When Nb<sub>2</sub>YLaO<sub>8</sub> in C2, monoclinic is calculated with PBE, the average volume per atom is 13.5 A^3/atom.
We ran MACE-MPA-0 (machine-learned potential) on beta-titanium (at 20 GPa) and found that its average volume per atom is 14.9 A^3/atom. Experiment gives Ti (Im-3m) at ambient pressure a volume of 17.68 Å³/atom (298 K, diffraction).
We ran PET-OMat-S (machine-learned potential) on TiSnBa<sub>2</sub>O<sub>6</sub> in P4/mmm, tetragonal (+0.5% biaxial strain in the (110) plane) and found that its average volume per atom is 14.0 A^3/atom.
When Cu<sub>2</sub>ThSi<sub>2</sub> in P4/nmm, tetragonal is calculated with r2SCAN+SOC, the average volume per atom is 16.5 A^3/atom.
We ran PET-OMat-S (machine-learned potential) on AlPtRhFe in Pmmm, orthorhombic (at 4.5 GPa) and found that its average volume per atom is 13.7 A^3/atom.
When Sn<sub>2</sub>HfPb<sub>3</sub>O<sub>9</sub> in Cmmm, orthorhombic is calculated with MACE-MPA-0 (machine-learned potential), the average volume per atom is 14.1 A^3/atom.
We ran PET-OMat-S (machine-learned potential) on NiCo<sub>2</sub>Fe<sub>2</sub> in I4mm, tetragonal and found that its average volume per atom is 11.3 A^3/atom.
We ran PBEsol on NbHf<sub>2</sub>Sc in Pmm2, orthorhombic (-1% biaxial strain in the (001) plane) and found that its average volume per atom is 20.6 A^3/atom.
When ordered GaP<sub>0.2</sub>As<sub>0.8</sub> in R3m, rhombohedral (+1% biaxial strain in the (0001) plane) is calculated with GFN1-xTB (tight binding), the average volume per atom is 24.0 A^3/atom.
We ran PBE on WTi in Imma and found that its average volume per atom is 16.3 A^3/atom.
We ran PBEsol on PdCo in Pmm2, orthorhombic (no spin) and found that its average volume per atom is 12.4 A^3/atom.
We ran PBEsol on α-germanium telluride in R3m, rhombohedral and found that its average volume per atom is 26.0 A^3/atom. When GeTe (Fm-3m) is measured, the volume is 26.81 Å³/atom (diffraction).